{"formula": "orthorhombic Tl2HgS2", "sg": "Pbam, No. 55", "xc": "r2SCAN+rVV10", "electron effective mass [m_0]": 0.31}
{"formula": "Li2CrCl6", "sg": "P312", "xc": "DFT (LDA)", "TDDFT absorption depth at 30.4 nm [nm]": 216.9, "TDDFT absorption depth at 58.4 nm [nm]": 9.3, "TD-DFT reflectivity R at λ = 30.4 nm [%]": 0.32, "TD-DFT reflectivity R at λ = 58.4 nm [%]": 11.1, "optical penetration depth at 30.4 nm divided by that at 58.4 nm": 23.3}
{"formula": "orthorhombic TaNiTe5", "sg": "Cmcm, No. 63", "xc": "r2SCAN+rVV10, from the Fermi surface", "⟨ωp⟩ [eV]": 2.98, "experimental value": "plasma energy 2.6 eV (single crystal, along c, Drude-Lorentz fit to polarized infrared reflectance)"}
{"formula": "orthorhombic Rb2S3", "sg": "Cmc21, No. 36", "xc": "DD-r2SCANH with spin-orbit coupling", "DD-r²SCANH Eg(min. direct) − Eg(fundamental) [eV]": 0.06}
{"formula": "hexagonal CaTl2", "sg": "P63/mmc, No. 194", "xc": "r2SCAN+rVV10, from the Fermi surface", "⟨ωp⟩ [eV]": 2.78}
{"formula": "orthorhombic LiCaSb", "sg": "Pnma, No. 62", "xc": "hybrid DFT (HSE06)", "calculated min. direct gap [eV]": 1.17}
{"formula": "BrF3", "sg": "P212121", "xc": "r2SCAN+D4", "mean atomic volume [A^3/atom]": 16, "experimental value": "BrF3 (Cmc21): volume 16.07 Å³/atom (diffraction)"}
{"formula": "cubic BaPdIn", "sg": "P213, No. 198", "xc": "DFT-PBE", "mean atomic volume [A^3/atom]": 32}
{"formula": "tetragonal MgZrN2", "sg": "I41/amd, No. 141", "xc": "DFT (r2SCAN)", "calculated min. direct gap [eV]": 1.01}
{"formula": "orthorhombic CdGeP2", "sg": "Pna21, No. 33", "xc": "DFT (r2SCAN)", "magnetic moment [μB per atom]": 0.0}
{"formula": "MgTlH3", "sg": "Pm-3m", "xc": "DFT (r2SCAN)", "magnetic moment [μB per atom]": 0.0}
{"formula": "KMgP", "sg": "P4/nmm", "xc": "DFT (r2SCAN)", "D_calc [g/cm^3]": 2.09}
{"formula": "SrCa2P2", "sg": "P-3m1", "xc": "DFT (r2SCAN)", "ΔHf [eV atom⁻¹]": -1.4}
{"formula": "Zr2BN", "sg": "Cmcm", "xc": "r2SCAN+rVV10", "mean atomic volume [A^3/atom]": 13}
{"formula": "cubic MgTiIr2", "sg": "Fm-3m, No. 225", "xc": "DFT (LDA)", "calculated band-gap energy [eV]": 0.0}
{"formula": "monoclinic Mg2Ga2O5", "sg": "C2/m, No. 12", "xc": "DD-r2SCANH with spin-orbit coupling", "DD-r²SCANH Eg(min. direct) − Eg(fundamental) [eV]": 0.00}
{"formula": "cubic YH3", "sg": "Fm-3m, No. 225", "xc": "DFT (r2SCAN)", "mean atomic volume [A^3/atom]": 9, "experimental value": "YH3 (P-3c1): volume 9.57 Å³/atom (diffraction)"}
{"formula": "hexagonal CsW4S8", "sg": "P-6m2, No. 187", "xc": "r2SCAN+rVV10", "D_calc [g/cm^3]": 5.91, "decomposition energy (negative if stable) [meV atom⁻¹]": 41, "cohesive energy Ec [eV atom⁻¹]": 5.46, "density of states at the Fermi energy [per eV per atom]": 0.26}
{"formula": "tetragonal BaPdH2", "sg": "P42/mmc, No. 131", "xc": "DFT (r2SCAN)", "calculated band-gap energy [eV]": 0.0}
{"formula": "TaNb2O3", "sg": "P42/mmc", "xc": "DFT (r2SCAN)", "mean atomic volume [A^3/atom]": 12}
{"formula": "monoclinic GaTe", "sg": "C2/m, No. 12", "case": "gap: HSE06, wavelength: 589, thickness: 500", "xc": "r2SCAN+rVV10 with independent particles and HSE06's gap, where absorption reaches 1 per μm", "remark": "by direct transitions alone, 0.30 eV above the indirect gap", "threshold energy hν for an absorption coefficient of 1 per micron [eV]": 1.98}
{"formula": "rhombohedral LiPtH2", "sg": "R-3m, No. 166", "xc": "DFT-PBEsol", "ΔHf [eV atom⁻¹]": -0.4}
{"formula": "tetragonal LaBiSe", "sg": "P4/nmm, No. 129", "xc": "DFT (r2SCAN)", "ΔHf [eV atom⁻¹]": -1.7}
{"formula": "Cs3CuTiS4", "sg": "C2", "xc": "DFT (r2SCAN)", "D_calc [g/cm^3]": 3.39, "decomposition energy (negative if stable) [meV atom⁻¹]": 1, "cohesive energy Ec [eV atom⁻¹]": 3.90}